vacancy-ordered double perovskite Rb2PdBr6; optB86b-vdW; total magnetic moment per atom: 0.00 μB/atom
hexagonal CaThF6 (P-6m2, no. 187); r²SCAN0; total magnetic moment per atom: 0.00 μB/atom
triclinic HAsOBr2 (P-1, no. 2); rev-vdW-DF2; density: 3.56 g/cc
monoclinic V3B2O8 (C2/m, no. 12); DFT-PBE; E_form: -2.20 eV atom⁻¹
orthorhombic BaPt2O3 (Cmmm, no. 65); r²SCAN+rVV10; total magnetic moment per atom: 0.00 μB/atom
monoclinic CrVO3F (P21, no. 4); r²SCAN+U; average volume per atom: 10.1 Å^3/atom
MgZn2-type W2Ni3Si; DFT-r2SCAN; density: 13.17 g/cc; energy above the convex hull of competing phases: -12 meV atom⁻¹; cohesive energy (E_coh): 6.06 eV atom⁻¹; density of states at the Fermi energy: 0.66 per eV per atom
monoclinic Ir2AsPS2 (P21, no. 4); DFT-r2SCAN; average volume per atom: 15.8 Å^3/atom
orthorhombic Ca2Al2O5 (Pmc21, no. 26), start: r²SCAN; G0W0 from r²SCAN; minimum direct gap from r²SCAN-based G₀W₀: 6.10 eV; smallest vertical gap minus band gap by single-shot GW on r2SCAN orbitals: 0.00 eV
rhombohedral TlTaS3 (R-3, no. 148); r²SCAN+rVV10; total magnetic moment per atom: 0.00 μB/atom
PtI3Cl (Cc); r²SCAN+rVV10; E_form: -0.24 eV atom⁻¹
CsLaNb2O7 (P4/mmm); DFT-PBE; total magnetic moment per atom: 0.00 μB/atom
monoclinic KPdAlCl6 (P21/m, no. 11); DFT-r2SCAN; density: 2.17 g/cc; energy above the convex hull of competing phases: 39 meV atom⁻¹; cohesive energy (E_coh): 3.36 eV atom⁻¹
cubic RbMnCrF6 (F-43m, no. 216); r²SCAN+U; average volume per atom: 14.8 Å^3/atom
Sn3S13 (P21/m); r²SCAN+rVV10; average volume per atom: 24.6 Å^3/atom
tetragonal K2HgSnSe4 (I-42m, no. 121); DFT-HSE06; calculated bandgap: 2.44 eV; vs observed: K2HgSnSe4 (tetragonal): band gap = 2.01 eV
monoclinic Sr2Ga2B2O5(BO3)2 (C2, no. 5); DFT-r2SCAN; density: 4.34 g/cc; energy above the convex hull of competing phases: 112 meV atom⁻¹; cohesive energy (E_coh): 6.03 eV atom⁻¹
monoclinic ZrIrH7 (C2/m, no. 12); DFT-r2SCAN; total magnetic moment per atom: 0.00 μB/atom
cubic NaCaAs (F-43m, no. 216), wavelength: 2090; crystal optics for second-harmonic generation (r²SCAN+rVV10's bands, shifted to HSE06's gap); birefringence at a wavelength of 2090 nm: 0.000
ThMnCoGe2 (I-4m2); DFT-r2SCAN; calculated bandgap: 0.00 eV
tetragonal LaMgBi (I4/mmm, no. 139); DFT-r2SCAN; average volume per atom: 29.7 Å^3/atom
Na3H5O2(SO4)2 (P-1); DFT-PBE; E_form: -1.44 eV atom⁻¹
tetragonal V2O(PO4); a test of r²SCAN+U's magnetic order (no splitting calculated); mean AM spin splitting at the HSE06 level: 0.000 eV
tetragonal LiScSe2 (P42/mmc, no. 131); r²SCAN+D4; total magnetic moment per atom: 0.00 μB/atom
Rb2LiAlF6 (P4/mmm); r²SCAN0; calculated minimum direct energy gap: 10.62 eV; density: 3.93 g/cc; energy above the convex hull of competing phases: 54 meV atom⁻¹
tetragonal PbMg2F6 (P4/mmm, no. 123); DFT-HSE06; average volume per atom: 14.0 Å^3/atom
hexagonal Th3FeSb5 (P63/mcm, no. 193); DFT-r2SCAN; maximum atomic magnetic moment μ_max: 3.09 μ_B; magnetization: 0.00 T; abs(P(E_F)): 0.0 %; energy advantage of parallel spin alignment over the best alternative arrangement: -84.7 meV per magnetic atom
Fe2PoO5 (P4/mmm); r²SCAN+U; average volume per atom: 13.9 Å^3/atom
LiSc2Mg2Ti2C (R-3m); DFT-PBEsol; E_form: -0.21 eV atom⁻¹
CdInGaS4 (R3m); r²SCAN+rVV10; average volume per atom: 23.0 Å^3/atom; vs observed: CdInGaS4 (P3m1): volume = 24.13 Å³/atom (diffraction)
monoclinic NbSeBr (C2/m, no. 12); DFT-r2SCAN; calculated bandgap: 0.00 eV
orthorhombic Mn3O4 (Cmmm, no. 65); DFT-r2SCAN; total magnetic moment per atom: 0.79 μB/atom; vs observed: Mn3O4 (spinel, I41/amd): saturation moment per atom = 0.2643 μB (single crystal, magnetometry)